First-principles data

Crystal, Symmetry, experimental value, Method, Heyd–Scuseria–Ernzerhof (HSE06) bulk modulus B [GPa], Elastic shear modulus μ at the HSE06 level [GPa], E (HSE06) [GPa]
MgB₂C₂, #167, -, DFT-HSE06, 163, 105, 259
rhombohedral perovskite praseodymium aluminate, -, -, DFT-HSE06, 204, 125, 311
Ti₂Pt₂AlSb, #115, -, DFT-HSE06, 159, 71, 186
Al₂GeO₅, #15, -, DFT-HSE06, 238, 138, 347
NiNb₇V₇AsO₃₂, #1, -, DFT-HSE06, 223, 109, 280
alumotantite (aluminum tantalate), -, -, DFT-HSE06, 265, 144, 367
β-zinc tetraborate, -, -, DFT-HSE06, 237, 141, 352
LaY₇N₈, #225, -, DFT-HSE06, 166, 120, 289
Li3Ti3Ta5Ir8Si8, Amm2, -, DFT-HSE06, 216, 104, 268
Sc₃AlO₆, #148, -, DFT-HSE06, 195, 98, 251
3C-silicon carbide, -, "bulk modulus 224 GPa (β (cubic)), shear modulus 192 GPa (zinc blende (3C, beta), quoted earlier experiment), Young's modulus 400 GPa (β, ceramic)", DFT-HSE06, 233, 202, 470
LiAl₂TaW₂N₆, #63, -, DFT-HSE06, 311, 238, 570